K2PtCl6-type K2SiH6, substitutional O impurity at the H site, 1 out of 24 by r2SCAN (remark: doubtful: the moment doesn't fit the electron count, so bands are partly filled on this k-mesh) => net magnetic moment of the simulation cell (spin only) 0.776 μ_B, largest local magnetic moment (spin contribution) 0.065 μ_B
tetragonal BaInAuGe2 (I4mm), neutral Au-site vacancy, 25 atoms per supercell by r2SCAN+SOC => DOS near EF (about ±0.4 eV) 0.377 states/eV per atom
(010) orthorhombic ScTaO4 surface (Pmn2_1), slab thickness = 12.6 Å by HSE06 => computed smallest direct gap 5.460 eV
(10-10) hexagonal La3Pd2NiSn3 surface (P-62m), slab thickness = 19.7 Å by r2SCAN+rVV10 => work function 2.8 eV
orthorhombic TaPd2 (Immm), substitutional Sn impurity at the Ta site, 1 out of 9 by r2SCAN => energy of substitution 0.4 eV
RuB2 (Pmmn), Ti substituting for Ru, 1 in 8 by AM05 => DOS near EF (about ±0.4 eV) 0.243 states/eV per atom
monoclinic Pb5SnSeS5 (Pm) by r2SCAN (remark: doubtful) => harmonic mean of the directional hole effective masses 0.125 m₀
(010) orthorhombic Al2MnWO8 surface (Cmmm), slab thickness = 9.7 Å by HSE06 (remark: doubtful: it includes the strain energy of another functional's geometry) => specific surface energy 0.3 J/m2
Nb5Ni, slab cut parallel to the (010) plane, ~13 Å thick ({110} of the parent cubic lattice) by optB88-vdW => DOS near EF (about ±0.2 eV) 1.164 states/eV per atom
Fe4Ni, slab cut parallel to the (10-11) plane, roughly 8 Å in thickness, a {733} face of the cubic parent, outermost iron substituted with manganese by r2SCAN => net magnetic moment μ 2.5 μ_B/atom
rutile GeO2 (P4_2/mnm) by r2SCAN => V/N 9 A^3/atom [experiment: volume 9.26 Å³/atom (diffraction)]
monoclinic Pt2S2SeTe (P2/m), neutral S-on-Te antisite defect, 24 atoms per supercell by rVV10 => DOS near EF (about ±0.4 eV) 0.240 states/eV per atom
rhombohedral Li3VS3Se (R3m) by r2SCAN => median optical transition energy 5.005 eV
(11-20) trigonal BaRhBiO6 surface (P312), slab thickness = 8.1 Å by HSE06 => computed Eg 0.8 eV
orthorhombic BaLaGe2 (Cmcm) by HSE06 => V/N 30 A^3/atom
tetragonal Cu3Ge (I4/mmm) by mBEEF => computed Eg 0.0 eV